Calculated properties

## O3-type NaCrS2, (11-20) surface plane, 7.1 Å film
LAK results
highest spin moment of any atom: 3.101 μ_B

## calcite-type FeBO3
PBEsol+U results
highest spin moment of any atom: 4.269 μ_B
lab value: ordered moment 4.7 μB (for Fe, 77 K)

## hexagonal GdCl3
GGA-PBE results
highest spin moment of any atom: 6.782 μ_B

## GeCrTe3 in R-3, #148, 2D sheet, 2 layers
rev-vdW-DF2 results
highest spin moment of any atom: 3.011 μ_B

## FeCoNi in C2/m, (100) surface, 17.8 Å film
LDA results
highest spin moment of any atom: 1.689 μ_B

## zinc-blende GaAs, neutral point defect As(i), 32-atom cell
RPBE results
highest spin moment of any atom: 0.233 μ_B

## Mg3CoSi2O8 in Pmc21, #26
GGA-PBEsol results
highest spin moment of any atom: 2.592 μ_B

## Y2SSe2 in P-6m2, #187, neutral point defect v(Y) (6-fold site), under -1% of biaxial strain in the (0001) plane (on the ordered crystal's own axes), 35-atom cell
GGA-PBEsol results
highest spin moment of any atom: 0.091 μ_B

## titanium vanadium oxide (Ti3VO8) in Pm, #6
GGA-PBE results
highest spin moment of any atom: 0.892 μ_B

## Mn2AsPS6, 2D sheet
BLYP results
highest spin moment of any atom: 1.931 μ_B

## tantalum titanium oxide (TaTiO4) in Cmmm, #65, (010) surface plane, 6.8 Å film
GGA-PBE results
highest spin moment of any atom: 0.554 μ_B

## lanthanum neodymium oxide (LaNdO3) in P3m1, #156
rSCAN results
highest spin moment of any atom: 2.646 μ_B

## manganese cobalt fluoride (MnCoF4), (100)-oriented slab, about 10 Å thick ({110} on the underlying tetragonal axes), with Cl for the outermost F
r²SCAN results
highest spin moment of any atom: 4.234 μ_B

## elpasolite Rb2NaCoF6, (110) surface plane, 6.1 Å film
GGA-PBE results
highest spin moment of any atom: 3.093 μ_B

## aluminum gallium nitride (Al5GaN6) in P31m, #157, point defect Cd(Al) (site 2 of 2), 20% Cd
PBE+D3 results
highest spin moment of any atom: 0.158 μ_B

## Li16SBr11Cl4 in P1, #1
revPBE+D3(BJ) results
highest spin moment of any atom: 0.536 μ_B

## copper chromium sulfide (CuCrS2) in R3m, #160
AM05 results
highest spin moment of any atom: 2.600 μ_B
lab value: ordered moment 2.37 μB (for Cr, by neutron diffraction)

## Li6VBr7Cl in I4mm, #107
GGA-PBE results
highest spin moment of any atom: 2.552 μ_B

## indium gallium aluminum phosphide (In3Ga2AlP6) in P3m1, #156, neutral point defect v(P) (site 5 of 6), 36-atom cell
r²SCAN results
highest spin moment of any atom: 0.122 μ_B

## TiSn2Se6 in P-3m1, In substituting for Sn, 1 in 8
PBE+D3(BJ) results
highest spin moment of any atom: 0.051 μ_B

## tin platinum selenide (Sn3PtSe8) in P-3m1, #164, neutral point defect v(Se) (site 3 of 4), 36-atom cell
LDA results
highest spin moment of any atom: 0.000 μ_B

## titanium gallium chloride (TiGaCl6) in R3, #146
r²SCAN results
highest spin moment of any atom: 0.765 μ_B

## vanadium niobium oxide (VNbO4) in I41md, #109
r²SCAN+rVV10 results
highest spin moment of any atom: 1.464 μ_B

## sodium lithium chromium fluoride (NaLiCr2F8) in Immm, #71
r²SCAN results
highest spin moment of any atom: 2.362 μ_B

## CoNi2Cl5Br in Cm, #8
rev-vdW-DF2 results
highest spin moment of any atom: 2.458 μ_B
ΔE_mix vs. Cm Ni3Cl5Br and Cm Co3Cl5Br: 3.323 meV atom⁻¹

## MnPS3 in C2/m, #12
LDA results
remark: not the ground state
highest spin moment of any atom: 4.159 μ_B
lab value: ordered moment 4.43 μB (monoclinic layered, antiferromagnetic, for Mn, neutron powder diffraction)

## lead tungsten molybdenum oxide (Pb2WMoO8) in C2, #5, point defect In(Pb) (site 1 of 2), 1 in 4
GGA-PBE results
remark: doubtful
highest spin moment of any atom: 0.407 μ_B

## Li2NbAsO6 in R3, #146, point defect Hf(Nb), 1 in 4
GGA-PBE results
highest spin moment of any atom: 0.104 μ_B

## ordered MnS0.5Se0.5 in R-3m, #166
LAK results
highest spin moment of any atom: 4.292 μ_B

## ilmenite-type NiTiO3, (0001) surface plane, 18.4 Å film
GGA-PBE results
highest spin moment of any atom: 1.524 μ_B

## zirconium vanadium hydride (ZrVH4) in R-3m, #166
LDA results
remark: doubtful
highest spin moment of any atom: 0.000 μ_B

## gupeiite (Fe3Si), (110) surface plane, 5.9 Å film
GGA-PBE results
highest spin moment of any atom: 2.643 μ_B